Computed values

formula & symmetry & method & remark & mean atomic volume [Å3/atom] & experiment \\
\hline
FeB-type lanthanum monosilicide & - & rev-vdW-DF2 & - & 25.3 & volume = 25.16 Å³/atom (diffraction) \\
Rb$_2$In$_2$(Te$_4$O$_{10}$)(TeO$_3$)$_2$ & P$\bar{1}$, #2 & vdW-DF3-opt2 & - & 17.2 & volume = 17.27 Å³/atom (298 K, diffraction) \\
alpha-lithium nitride & - & PET-OMat (a learned potential that was trained on PBE), at its own relaxed structure and not DFT's & - & 11.1 & volume = 11.36 Å³/atom (diffraction) \\
Nowotny–Juza lithium zinc nitride & - & r2SCAN0 & - & 9.4 & volume = 9.67 Å³/atom (diffraction) \\
zinc-blende GaAs & F-43m & r2SCAN0 & - & 22.4 & volume = 22.59 Å³/atom (diffraction) \\
Tl3VS4 & I-43m & revPBE & - & 30.2 & volume = 26.41 Å³/atom (diffraction) \\
Na$_2$In$_2$GeSe$_6$ & Cc, #9 & PBE & - & 30.5 & volume = 28.33 Å³/atom (293 K, diffraction) \\
MoPt2-type VPt$_2$ & - & BLYP & - & 15.5 & volume = 14.39 Å³/atom (diffraction) \\
senarmontite (antimony trioxide) & - & LAK & - & 19.0 & volume = 17.10 Å³/atom (diffraction) \\
CdI2-type MgI2 & P-3m1 & HSE06 & - & 38.7 & volume = 34.18 Å³/atom (150 K, diffraction) \\
OsSe$_2$ (osmium diselenide) & Pa$\bar{3}$, #205 & vdW-DF-cx & - & 17.7 & volume = 17.52 Å³/atom (diffraction) \\
alpha-arsenic & - & r2SCANh & it relaxed far from the starting structure & 28.3 & volume = 21.33 Å³/atom (78 K, diffraction) \\
Cu$_2$MnAl Heusler alloy & - & PBEsol & - & 12.5 & volume = 13.17 Å³/atom (diffraction) \\
Ga4SnS7 & Pc & PBEsol & - & 22.8 & volume = 22.91 Å³/atom (293 K, diffraction) \\
Y$_5$Pb$_3$ & P6$_3$/mcm, #193 & HSE06 & - & 29.3 & - \\
rock-salt SrO & Fm-3m & LAK & - & 17.7 & volume = 14.99 Å³/atom (diffraction) \\
A15 Cr$_3$Ga & - & revTPSS & - & 11.7 & volume = 12.58 Å³/atom (diffraction) \\
Sc$_2$Al & P6$_3$/mmc, #194 & revTPSS & - & 20.9 & - \\
D03 trimanganese silicide & - & MS2 & - & 10.8 & volume = 11.71 Å³/atom (diffraction) \\
perovskite rubidium manganese fluoride & Pm$\bar{3}$m, #221 & PBE+D3 & - & 15.6 & - \\
orthorhombic zinc germanium nitride & - & vdW-DF-cx & - & 11.4 & volume = 11.40 Å³/atom (diffraction) \\
Rb(H2SeO3)(HSeO3) & P212121 & vdW-DF-cx & - & 13.7 & volume = 13.74 Å³/atom (diffraction) \\
Ni3V2O8 & Cmce & PBEsol & - & 10.3 & volume = 10.70 Å³/atom (299 K, diffraction) \\
KV$_4$O$_{10}$ & Cmcm, #63 & SCAN & - & 13.1 & volume = 13.26 Å³/atom (diffraction) \\